DFT results

Within r2SCAN meta-GGA, orthorhombic Si3Ge5 in No. 25 is found to have a volume of 21.7 Å³/atom.
Within GGA-PBEsol, orthorhombic Ti2CSi in No. 59 (under 3 GPa pressure) is found to have a volume of 12.7 Å³/atom.
Within GGA-PBE, orthorhombic Ta4NbN5 in No. 38 (under biaxial strain of -2% in the (001) plane) is found to have a volume of 10.6 Å³/atom.
When CuInTe2 (I-42d) is measured, the volume is 29.33 Å³/atom (diffraction). CuAu-ordered copper indium telluride in No. 115 was studied in revPBE, where its volume equals 32.0 Å³/atom.
When Ga2O3 (C2/m) is measured, the volume is 10.44 Å³/atom (273 K, diffraction). Within DFT-LDA, alpha-gallia is found to have a volume of 9.6 Å³/atom.
In experiments on MgO (Fm-3m), the volume is 9.34 Å³/atom (296 K, diffraction). B4 magnesia was studied in revPBE, where its volume equals 12.5 Å³/atom.
Within GGA-PBE, rhombohedral HfSnSe4 in No. 166 is found to have a volume of 25.2 Å³/atom.
Within SevenNet-l3i5 (machine-learned potential), monoclinic Li2AgAl3O6 in No. 12 is found to have a volume of 9.5 Å³/atom.
CoPt2NiSi4 in Pm (-1% uniaxial strain along [001]) was studied in GGA-PBEsol, where its volume equals 13.1 Å³/atom.
monoclinic TiPt2NiSi4 in No. 6 was studied in GGA-PBE, where its volume equals 14.8 Å³/atom.
orthorhombic NiS3 in No. 47 was studied in GGA-PBE, where its volume equals 14.6 Å³/atom.
orthorhombic Mo3ReS8 in No. 25 (under biaxial strain of -1% in the (010) plane) was studied in GFN1-xTB (tight binding) (remark: doubtful: it relaxed to a cell whose proportions differ from the given one's by over 8%), where its volume equals 17.4 Å³/atom.
Within revPBE, hexagonal molybdenum mononitride in No. 186 is found to have a volume of 12.0 Å³/atom.
Within PET-MAD-S 1.6 (machine-learned potential), TaWCN in R3m (-3% uniaxial strain along [0001]) is found to have a volume of 10.6 Å³/atom.
orthorhombic TaTiSi2 in No. 65 (under biaxial strain of -2% in the (001) plane) was studied in GGA-PBE, where its volume equals 15.1 Å³/atom.
rhombohedral Li6MoO6 in No. 148 was studied in GGA-PBEsol, where its volume equals 9.9 Å³/atom.